Calculations on titanium substituting for vanadium in vanadium(IV) telluride [P-3m1, trigonal] (1 of 9 replaced) with r2SCAN+rVV10 yield a lattice parameter a of 3.730 Å, a unit-cell parameter c of 6.506 Å, a mean dopant-site bond length (CN = 6) of 2.744 Å and a volume change per atom of 0.548 %.
With r2SCAN, we obtain for mercury substituting for silver (site 1 of 2) in silver thallium aluminum sulfide (Ag2TlAlS4) [I-4, tetragonal] (1 of 8 replaced) a lattice parameter a of 5.848 Å, a unit-cell parameter c of 11.11 Å, a mean dopant-site bond length (CN = 4) of 2.581 Å and a volume change per atom of 1.726 %.
Calculations on ruthenium substituting for indium in monoclinic indium digermanate (1 of 6 replaced) with r2SCAN yield a lattice parameter a of 6.660 Å, a b-axis lattice constant of 8.784 Å, a unit-cell parameter c of 4.907 Å, a mean dopant-site bond length (CN = 6) of 2.065 Å and a volume change per atom of -1.657 %.
With r2SCAN, we obtain for SnSi4CGe4 [I-4m2] a lattice parameter a of 3.815 Å and a unit-cell parameter c of 27.43 Å.
Calculations on titanium substituting for yttrium in barium yttrium fluoride (BaYF5) [P4/mmm, tetragonal] (1 of 4 replaced) with PBEsol yield a lattice parameter a of 3.780 Å, a unit-cell parameter c of 6.576 Å, a mean dopant-site bond length (CN = 8) of 2.147 Å and a volume change per atom of -2.709 %.
Calculations on La6Ni2In2SbS13 [P3] with r2SCAN (remark: not the ground state) yield a lattice parameter a of 10.26 Å and a unit-cell parameter c of 6.496 Å.
Calculations on Al substituting for Zn (next to 3 S and 1 Te) in Zn4SSeTe2 [R3m] (1 in 16) with r2SCAN yield a lattice parameter a of 4.156 Å, a unit-cell parameter c of 40.21 Å, a mean dopant-site bond length (CN = 4) of 2.458 Å and a volume change per atom of 1.119 %.
With HSE06, we obtain for selenium substituting for oxygen (5-fold site) in magnesium zirconium oxide (Mg6ZrO8) [Fm-3m, cubic] (1 of 32 replaced) a lattice parameter a of 8.661 Å, a mean dopant-site bond length (CN = 5) of 2.519 Å and a volume change per atom of 3.103 %.
With r2SCAN, we obtain for iridium substituting for silicon in AlB2-type yttrium disilicide (Ir doping level: 6.25%) a lattice parameter a of 4.055 Å, a unit-cell parameter c of 4.021 Å, a mean dopant-site bond length (CN = 3) of 2.293 Å and a volume change per atom of -0.313 %.
Calculations on ordered HfSSe0.6Te0.4 [Cm, monoclinic] with r2SCAN+D3(BJ) yield a lattice parameter a of 23.00 Å, a b-axis lattice constant of 3.733 Å and a unit-cell parameter c of 8.983 Å.
Calculations on cobalt substituting for molybdenum (site 2 of 2) in α-nickel(II) molybdate (1 of 4 replaced) with r2SCAN yield a lattice parameter a of 9.442 Å, a b-axis lattice constant of 8.537 Å, a unit-cell parameter c of 7.633 Å, a mean dopant-site bond length (CN = 4) of 1.852 Å and a volume change per atom of -3.689 %.
As measured, UIrSi3 (I4mm) has a = 4.172, c = 9.96 Å (tetragonal BaNiSn3-type, powder X-ray diffraction). Calculations on uranium iridium silicide (UIrSi3) [I4mm, tetragonal] with PBEsol yield a lattice parameter a of 4.122 Å, a unit-cell parameter c of 9.697 Å, a D_calc of 10.37 g cm⁻³, an average distance from each atom to its closest neighbor of 2.467 Å and a closest atom–atom distance of 2.318 Å.